Simulation summary

Within r2SCAN-L, FeNi5 intermetallic [#123] is found to have a density of states within about 0.2 eV of the Fermi level of 1.109 states/eV per atom, a spin polarisation near the Fermi level of -71.91 % and a largest spin moment on one atom of 2.726 μB.

Within r2SCAN+D4, indium aluminum arsenide (In3AlAs4) [#160] (+2.4% [11-20] uniaxial strain, lateral dimensions fixed) is found to have an energy relative to the unstrained cell of 5.177 meV/atom and a uniaxial stress, positive in tension of 2.533 GPa.

Cd2Hg3STe4 [#8] (-2.4% [010] uniaxial strain, lateral dimensions fixed) was studied in N12, where its energy relative to the unstrained cell equals 4.331 meV/atom and its uniaxial stress, positive in tension equals -1.598 GPa.

Within AM05, ScRhAu2 intermetallic [#123] (uniaxial [110] strain of +3%) is found to have a theoretical band gap of 0.0 eV.

zirconium nickel copper silicide (ZrNiCuSi2) [#119] was studied in PBEsol, where its lowest optical phonon at the zone centre (negative if imaginary) equals 165.3 cm⁻¹.

Sr3MgO4 [Cmmm] was studied in RPA@r2SCAN, where its energy of formation equals -2.9 eV/atom.

Within r²SCAN, lutetium scandium oxide (LuScO2) [#166] is found to have a theoretical band gap of 0.0 eV.

MgB2Se4 [#87] was studied in PBEsol, where its elastic constant C33 equals 142.6 GPa, its elastic constant C44 equals 13.89 GPa, its highest zone-centre vibration of the computed cell equals 706.2 cm⁻¹, its Poisson's ratio (Hill average) equals 0.237, its longitudinal speed of sound in a polycrystal equals 3.849 km/s and its transverse speed of sound in a polycrystal equals 2.260 km/s.

Ti6PtGa [Pm-3] was studied in MS-B86bl, where its volume equals 16 Å³/atom.

Ir2ZnAl intermetallic [#225] was studied in r²SCAN, where its electron-phonon coupling constant λ equals 0.120 and its electrons' mean free path at 300 K equals 41.08 nm.

GaAl3N3As [#8] (P = 2 GPa) was studied in PBEsol, where its volume equals 13 Å³/atom.

Within TM, chromium molybdenum vanadium nitride (Cr2MoVN4) [#156] is found to have a volume of 9 Å³/atom.

Within HSE06, NaLiTa2S4 [P-3m1] (-1.5% biaxial strain in the (0001) plane, other dimensions held) (remark: without LO-TO splitting) is found to have a top optical phonon of 449 cm-1.

manganese arsenide (Mn2As) [#129] was studied in PBEsol, where its lowest optical phonon at the zone centre (negative if imaginary) equals 68.21 cm⁻¹.

MgZn5S3Se3 [P3m1] (+1.2% biaxial strain in the (0001) plane) was studied in r2SCAN+D3(BJ)-ATM, where its mean electronic relative permittivity equals 5.514, its long-wavelength refractive index (mean over directions) equals 2.348 and its birefringence (extraordinary less ordinary index) equals -0.029.

Within r2SCAN+rVV10, HfSnO [P3m1] is found to have a density of states within about 0.2 eV of the Fermi level of 0.259 states/eV per atom and a mean Fermi velocity of 8.001 10⁵ m/s.

Within LDA, zinc indium aluminum sulfide (Zn3InAlS6) [#160] is found to have an energy of formation of -0.9 eV/atom.

Within HISS, MgZnHg4Se4Te2 [Cm] is found to have a volume of 29 Å³/atom.

Within rev-vdW-DF2, AsSBr [#186] is found to have a bulk modulus of 28 GPa.

Within r²SCAN, RuPt2AuAl2 [P-4m2] is found to have a density of states within about 0.2 eV of the Fermi level of 0.577 states/eV per atom, a Drude plasma energy (mean over directions) of 3.416 eV, a Drude plasma energy (in the basal plane) of 3.896 eV, a Drude plasma energy (along c) of 2.158 eV, a resistivity times mean free path, ρλ (mean over directions) of 18.43 10⁻¹⁶ Ω m² and a resistivity times mean free path, ρλ (in the basal plane) of 14.18 10⁻¹⁶ Ω m².

Within HSE06, LaPd4Al3 [R-3m] is found to have a theoretical band gap of 0.0 eV.

Within LDA, magnesium oxide (MgO2) [#205] (-1% (001) biaxial strain) is found to have a theoretical band gap of 4.0 eV. In experiments on MgO2 (Pa-3), the optical gap is 4.41 eV (nanostructure, UV-Vis absorption).

Within HISS, SnSi6C [Pm] (-0.75% biaxial strain in the (100) plane) is found to have an energy relative to the unstrained cell of 1.192 meV/atom and a mean in-plane stress, positive in tension of -1.639 GPa.

Within LDA, molybdenum phosphide (MoP2) [#36] (remark: without LO-TO splitting) is found to have a top optical phonon of 541 cm-1.

In3Al3P2Sb4 [#156] (P = 6 GPa) was studied in r²SCAN (remark: without LO-TO splitting), where its top optical phonon equals 458 cm-1.

Within PET-OMat-S (machine-learned potential), InGaAl4P2Bi4 [#8] is found to have an energy of formation of -0.1 eV/atom.

Within HSE06, rhombohedral BaBiO3 is found to have a lattice constant a of 6.175 Å, a lattice constant c of 14.93 Å, a density of 7.969 g/cm³, a mean distance to the nearest neighbour of 2.249 Å and a mean distance from Bi to its 6 nearest neighbours of 2.206 Å. Measurements on BaBiO3 (R-3) find a = 6.173, c = 15.015 Å (diffraction). Measurements on BaBiO3 (orthorhombic) find a density of 7.88 g/cm³.

zirconium palladium boride (ZrPd3B) [#221] was studied in GAM, where its lowest optical phonon at the zone centre (negative if imaginary) equals 40.80 cm⁻¹.

MgZr2Sn intermetallic [#123] was studied in WC, where its energy of formation equals -0.3 eV/atom.

Hf3VC4 [Pm-3m] was studied in PBEsol, where its Poisson's ratio (Hill average) equals 0.203, its longitudinal speed of sound in a polycrystal equals 6.638 km/s, its transverse speed of sound in a polycrystal equals 4.050 km/s and its elastic Debye temperature equals 591.1 K.

MgLa2SiO6 [#148] was studied in SOGGA11, where its hole mass (harmonic mean over directions) equals 1.847 m_e.

Ta2PtPd intermetallic [#65] (+1.5% (001) biaxial strain) was studied in HSEsol, where its density of states within about 0.2 eV of the Fermi level equals 0.476 states/eV per atom, its mean Fermi velocity equals 6.639 10⁵ m/s and its mean in-plane stress, positive in tension equals 8.228 GPa.